First-principles data

rhombohedral CrO2Pd (R-3m)
functional: BEEF-vdW
remark: in its own antiferromagnetic order
magnetic moment: 0.00 μ_B/atom

tetragonal Mo2N
functional: HSEsol
magnetic moment: 0.00 μ_B/atom

B20 CrSi
functional: PBE0
magnetic moment: 0.29 μ_B/atom

CdCl2-type I2Ni
functional: PBE+U
remark: in its own antiferromagnetic order
magnetic moment: 0.00 μ_B/atom

tetragonal As2BaMn2 (I4/mmm)
functional: RPBE
remark: in its own antiferromagnetic order
magnetic moment: 0.00 μ_B/atom

L12 IrMn3
functional: revTPSS
magnetic moment: 0.37 μ_B/atom

cubic GaMnNi2 (Fm-3m)
functional: PBE+D3
magnetic moment: 1.01 μ_B/atom
measured: saturation moment per atom 1.05 μB

calcite-type BO3V
functional: BEEF-vdW
magnetic moment: 0.40 μ_B/atom
measured: saturation moment per atom 0.362 μB (single crystal, static magnetisation)

hexagonal MnO3Y (P63cm)
functional: r²SCAN+D3
magnetic moment: 0.27 μ_B/atom
measured: MnO3Y (hexagonal, P63cm): saturation moment per atom 0.04 μB (in a saturating field, average per Mn over oxygen-deficient strained film on Al2O3 with coexisting ferromagnetic and antiferromagnetic regions, SQUID magnetometry)

Heusler MnNi2Sn (Fm-3m)
functional: r²SCAN
magnetic moment: 1.11 μ_B/atom
measured: saturation moment per atom 1.012 μB (saturation magnetisation)

cubic GdPt2 (Fd-3m)
functional: vdW-DF-cx
remark: in its own antiferromagnetic order
magnetic moment: 0.00 μ_B/atom
measured: net moment 2.33 μB/atom (roughly, by magnetic measurements)

BaSm2CuO5 (Pnma)
functional: revPBE+D3
remark: in its own antiferromagnetic order; 4f moments left out
magnetic moment: 0.00 μ_B/atom

filled skutterudite Fe4LaSb12
functional: LAK
remark: in its own antiferromagnetic order
magnetic moment: 0.00 μ_B/atom

RuO2 (P42/mnm)
functional: AM05
magnetic moment: 0.00 μ_B/atom

UAl3 (Pm-3m)
functional: revPBE
remark: in its own antiferromagnetic order
magnetic moment: 0.00 μ_B/atom

L10 FePt
functional: r²SCAN0
remark: in its own antiferromagnetic order
magnetic moment: 0.00 μ_B/atom
measured: net moment 1.7 μB/atom

orthorhombic FeHoO3
functional: PBE0
remark: in its own antiferromagnetic order; 4f moments left out
magnetic moment: 0.00 μ_B/atom
measured: saturation moment per atom 0.0082 μB (orthoferrite, in a saturating field, weak ferromagnetic moment of canted antiferromagnet)

MnNb2O6 (Pbcn)
functional: revPBE
remark: in its own antiferromagnetic order
magnetic moment: 0.00 μ_B/atom

filled skutterudite CeOs4P12
functional: BLYP
magnetic moment: 0.00 μ_B/atom

cubic GeRu2V (Fm-3m)
functional: OFR2
magnetic moment: 0.25 μ_B/atom

tetragonal B2CNi2Tm (I4/mmm)
functional: BLYP
remark: 4f moments left out
magnetic moment: 0.00 μ_B/atom

barringerite (Fe2P)
functional: rev-vdW-DF2
magnetic moment: 0.97 μ_B/atom
measured: saturation moment per atom 0.98 μB (hexagonal)

A15 IrNb3
functional: r²SCAN
magnetic moment: 0.00 μ_B/atom

Ni2TiIn (Fm-3m)
functional: r²SCAN
magnetic moment: 0.00 μ_B/atom